Calculated properties

According to DFT-r2SCAN, K2NiF4-type Sr₂RuO₄ has an a-axis length of 3.895 Å and a unit-cell edge length c of 12.665 Å. When Sr2RuO4 (I4/mmm) is measured, a = 3.87, c = 12.74 Å (K2NiF4 type). At the OFR2 level, hexagonal CrH (space group P63/mmc) shows an a-axis length of 2.646 Å and a unit-cell edge length c of 4.305 Å. In the lab, it shows a = 2.719, c = 4.433 Å (powder, 8 K, neutron diffraction). At the HSEsol level, monoclinic Bi₃FeMo₂O₁₂ (space group C2/c) shows an a-axis length of 16.781 Å, a cell parameter along the b axis of 11.531 Å, a unit-cell edge length c of 5.233 Å and a unit-cell angle β of 107.47 degrees. According to OFR2, 1T-TiS2 (space group P-3m1) has an a-axis length of 3.392 Å and a unit-cell edge length c of 5.824 Å. In the lab, it shows a = 3.407, c = 5.695 Å (1T, CdI2-type). At the AM05 level, half-Heusler LaPdBi shows an a-axis length of 6.846 Å. As measured, it has a = 6.82 Å. According to PBE0, tetragonal Pb₂MnO₄ (space group P4̄2₁c) has an a-axis length of 12.923 Å and a unit-cell edge length c of 5.114 Å. In the lab, it shows a = 12.773, c = 5.142 Å (diffraction). At the r2SCAN+rVV10 level, trigonal Cr₂N (space group P3̄1m) shows an a-axis length of 4.833 Å and a unit-cell edge length c of 4.521 Å. As measured, it has a = 4.759, c = 4.438 Å (hexagonal close-packed, N superlattice, Cr-rich end of homogeneity range). At the r2SCAN0 level, monoclinic MnPS₃ (space group C2/m) shows an a-axis length of 6.088 Å, a cell parameter along the b axis of 10.547 Å, a unit-cell edge length c of 7.065 Å and a unit-cell angle β of 106.39 degrees. Measurements on it find a = 6.077, b = 10.55, c = 6.805 Å (monoclinic layered, powder XRD, on the paper's own axes). According to PBE0, Cr2SiO4 (space group Fddd) has an a-axis length of 5.666 Å, a cell parameter along the b axis of 9.862 Å and a unit-cell edge length c of 11.149 Å. As measured, it has a = 5.7, b = 9.585, c = 11.165 Å (diffraction, on the paper's own axes). At the r2SCAN+D4 level, trigonal EuZn₂P₂ (space group P3̄m1) shows an a-axis length of 4.044 Å and a unit-cell edge length c of 6.857 Å. When it is measured, a = 4.087, c = 7.008 Å (trigonal CaAl2Si2-type, 300 K, powder XRD Rietveld refinement). At the OFR2 level, tetragonal CeRu₂Si₂ (space group I4/mmm) shows an a-axis length of 4.172 Å and a unit-cell edge length c of 9.613 Å. In the lab, CeRu2Si2 (I4/mmm) shows a = 4.197, c = 9.797 Å (body-centred tetragonal ThCr2Si2 type, diffraction). At the DFT (LDA) level, cubic ErAu (space group Pm3̄m) shows an a-axis length of 3.470 Å. When it is measured, a = 3.527 Å (diffraction).